Computed values

[EAM (force field)] B2 NiAl in Pm-3m: mean atomic volume = 13.3 Å³ per atom [measured: volume = 11.96 Å³/atom (diffraction)]